Simulation summary

We ran rVV10 on hexagonal NbWS2Se2 in P-6m2 and found that its atomic volume is 20.7 Å^3/atom. We ran r2SCAN+rVV10+SOC on cubic GaCuAgIr in F-43m and found that its atomic volume is 13.9 Å^3/atom. We ran MACE-MPA-0 (machine-learned potential) on RhPdZnAl in P4mm (at 3 GPa) and found that its atomic volume is 13.7 Å^3/atom. We ran AM05 on pyrite-type magnesium dioxide (-3% uniaxial strain parallel to [001]) and found that its atomic volume is 9.3 Å^3/atom. When cubic ZnPtHfMg in F-43m (ε_biax = +1.5% in the (001) plane) is calculated with r²SCAN, the atomic volume is 17.0 Å^3/atom. We ran PET-OMat-S (machine-learned potential) on monoclinic ordered Ta0.5Nb1.5GaB in Cm and found that its atomic volume is 15.4 Å^3/atom. When cubic lithium tetraselenophosphate in P-43m is calculated with LDA, the atomic volume is 28.1 Å^3/atom. When Heusler InPd2Sc in Fm-3m is calculated with r2SCAN+D3(BJ)-ATM, the atomic volume is 17.2 Å^3/atom. When TaPt in P4/nmm (-1.5% biaxial strain in the (100) plane) is calculated with r2SCAN+D3(BJ), the atomic volume is 16.3 Å^3/atom. When orthorhombic ordered MgS0.5Se0.25Te0.25 in Amm2 is calculated with HSE, the atomic volume is 26.1 Å^3/atom. When rhombohedral AuBa2N in R3m is calculated with LDA, the atomic volume is 25.9 Å^3/atom. When trigonal ordered Ga0.5Al0.5As0.25Sb0.75 in P3m1 (ε_biax = -1% in the (11-20) plane) is calculated with LDA, the atomic volume is 26.3 Å^3/atom. When MoRu2Ni in P4/mmm is calculated with LDA, the atomic volume is 12.8 Å^3/atom. When tetragonal Sn2GaCuBa in I4mm is calculated with r2SCAN+SOC, the atomic volume is 24.7 Å^3/atom. When monoclinic ordered Ga0.5Al0.5BN2 in Cm (ε_biax = -1.6% in the (100) plane) is calculated with GGA-PBEsol, the atomic volume is 8.1 Å^3/atom. We ran r²SCAN on trigonal AgYSe2 in P3m1 and found that its atomic volume is 26.4 Å^3/atom. We ran PET-OMat-S (machine-learned potential) on kesterite-type copper zinc tin selenide (ε_biax = +1% in the (100) plane) and found that its atomic volume is 24.1 Å^3/atom. When unstrained Cu2ZnSnSe4 (I-42m) is measured, the volume is 22.93 Å³/atom (diffraction). We ran SevenNet-l3i5 (machine-learned potential) on monoclinic Y6Ge3Se2S in C2/m (ε_biax = -0.75% in the (001) plane) and found that its atomic volume is 24.8 Å^3/atom. When rhombohedral ordered Sn0.4Si0.1Ge0.5 in R3m (pressure: 1 GPa) is calculated with r²SCAN, the atomic volume is 26.8 Å^3/atom. We ran Tersoff (force field) on zinc-blende gallium monoarsenide in F-43m (ε_biax = -1% in the (110) plane) and found that its atomic volume is 22.3 Å^3/atom. When unstrained GaAs (F-43m) is measured, the volume is 22.59 Å³/atom (diffraction). We ran mBEEF on hexagonal ordered CaCuP0.5As0.5 in P-6m2 and found that its atomic volume is 19.5 Å^3/atom. We ran SG4 on tetragonal ordered Zr0.5Ti0.5PdCuIn in P-4m2 and found that its atomic volume is 16.1 Å^3/atom. When monoclinic AuRhTi in C2/c is calculated with PET-OMat-S (machine-learned potential), the atomic volume is 15.8 Å^3/atom. We ran r2SCAN+D3(BJ) on GaTe in R3m and found that its atomic volume is 30.3 Å^3/atom. Experimentally, GaTe (C2/m) has a volume of 29.94 Å³/atom (diffraction). When orthorhombic PbCa3Se4 in Pmmm is calculated with r2SCAN+SOC, the atomic volume is 27.1 Å^3/atom. We ran PET-OMAD-S (machine-learned potential) on tetragonal SnHgCs2Se4 in I-4 and found that its atomic volume is 35.2 Å^3/atom. We ran GGA-PBEsol on NaAcPb2SeS3 in Immm and found that its atomic volume is 26.8 Å^3/atom. When Mg3HgSe2Te2 in P3m1 is calculated with GGA-PBEsol, the atomic volume is 30.0 Å^3/atom. We ran GAM on monoclinic ordered ScCuSTe0.5Se0.5 in Cm and found that its atomic volume is 22.4 Å^3/atom. When CsRb2As in Fm-3m is calculated with r²SCAN, the atomic volume is 39.2 Å^3/atom. We ran r²SCAN on trigonal Mg6Sr2BaN6 in P-31m and found that its atomic volume is 14.8 Å^3/atom. When Pd3Cu2Ge in Cmmm (-1% uniaxial strain along [010]) is calculated with PET-MAD-S 1.6 (machine-learned potential), the atomic volume is 13.6 Å^3/atom.